DFT results

zinc-blende GaP [F-43m] (-0.75% biaxial strain in the (001) plane) was studied in GFN1-xTB (tight binding), where its atomic volume equals 22 Å³ per atom. In the lab, unstrained GaP (F-43m) shows a volume of 20.24 Å³/atom (diffraction). Within PBE+D3(BJ), MgZn2O3 [I-4m2] (+3% uniaxial strain along [001]) is found to have an atomic volume of 12 Å³ per atom. villiaumite (sodium fluoride) was studied in PBE+D3, where its atomic volume equals 13 Å³ per atom. When it is measured, the volume is 12.49 Å³/atom (341 K, diffraction). IrCuAl4 [I422] was studied in r2SCAN, where its atomic volume equals 15 Å³ per atom. Within PBEsol, GaAl2NP2 [P3m1] (biaxial ε∥ = -2.25%, (0001) plane) is found to have an atomic volume of 16 Å³ per atom. Within r2SCAN, GaAlP2 [P3m1] (biaxial ε∥ = -1%, (0001) plane) is found to have an atomic volume of 20 Å³ per atom. SnSi3 [P3m1] was studied in PBEsol, where its atomic volume equals 23 Å³ per atom. Within PET-OMat-S (machine-learned potential), 3R-LaCuO2 is found to have an atomic volume of 18 Å³ per atom. When LaCuO2 (R-3m) is measured, the volume is 18.10 Å³/atom (diffraction). HgZnSe2 [R3m] was studied in PET-OMAD-S (machine-learned potential), where its atomic volume equals 25 Å³ per atom. Within PET-OMat-S (machine-learned potential), NaNCO [R3m] (biaxial ε∥ = -2%, (11-20) plane) is found to have an atomic volume of 14 Å³ per atom. In experiments on unstrained NaNCO (R3m), the volume is 13.93 Å³/atom (diffraction). Within r2SCAN, sodium hexafluoroantimonate (NaSbF6) [Fm-3m] (under an applied pressure of 2.5 GPa) (remark: doubtful) is found to have an atomic volume of 17 Å³ per atom. Experimentally, NaSbF6 (Fm-3m) at ambient pressure has a volume of 17.13 Å³/atom (diffraction). matlockite-type BaFCl was studied in PBEsol, where its atomic volume equals 23 Å³ per atom. Measurements on BaFCl (P4/nmm) find a volume of 23.56 Å³/atom (diffraction).